Calculated properties

Zn6AuPdIr4 [I4/mmm] by DFT-PBEsol -> near-Fermi-level density of states (DOS, window half-width ≈ 0.4 eV) 0.495 states/eV per atom
Au2AgPd6Lu3 [C2/m] by DFT-HSE06 -> computed band gap 0.00 eV
MnNi7 [Fm-3m] by vdW-DF-cx+SOC -> computed band gap 0.00 eV
CdNiCoMn [F-43m] by DFT (LDA) -> near-Fermi-level density of states (DOS, window half-width ≈ 0.2 eV) 0.641 states/eV per atom, ⟨vF⟩ 2.200 10⁵ m/s, spin polarisation near the Fermi level 47.02 %, max. atomic spin moment ms 2.886 Bohr magnetons
rock-salt ScN [Fm-3m], +4.5% uniaxial strain along [111] by DFT-HSE06 (remark: without LO-TO splitting) -> top zone-centre optical mode 275 cm⁻¹ [experiment: ScN (Fm-3m): highest zone-centre phonon 340.7 cm⁻¹ (film, spectroscopic ellipsometry)]
AlFeMnMo [P4mm], (100) plane strained biaxially by +3.6%, remaining dimensions unchanged by MS1 -> near-Fermi-level density of states (DOS, window half-width ≈ 0.2 eV) 0.358 states/eV per atom, ⟨vF⟩ 2.690 10⁵ m/s, energy difference ΔE with respect to the unstrained lattice 48.50 meV/atom, ⟨σ∥⟩ (tension positive) 15.55 GPa
Ga2VNb3C2 [P3m1] by WC -> near-Fermi-level density of states (DOS, window half-width ≈ 0.2 eV) 0.485 states/eV per atom
CsRb2Au3Bi2 [R-3m] by PBEsol+D3 -> computed band gap 0.98 eV
SrMgZrPt2 [I-4m2], on the lattice of SrMgTiPt2 by DFT-r2SCAN -> ρ × λ parallel to the c axis 18.32 10⁻¹⁶ Ω m²
B2PAs [P-4m2], biaxial ε∥ = -1.5%, (100) plane by DFT-PBEsol -> lowest Γ-point phonon frequency excluding acoustic modes (imaginary reported as negative) 243.9 cm⁻¹
Sc6Ga2N [Fm-3m] by HSEsol -> computed band gap 0.00 eV
Ru3PdAl4 [Im-3m] by LAK (remark: doubtful: it includes the strain energy of another functional's geometry) -> energy of mixing ΔE_mix (reference states: PdAl and RuAl, both in space group Pm-3m) -63.82 meV/atom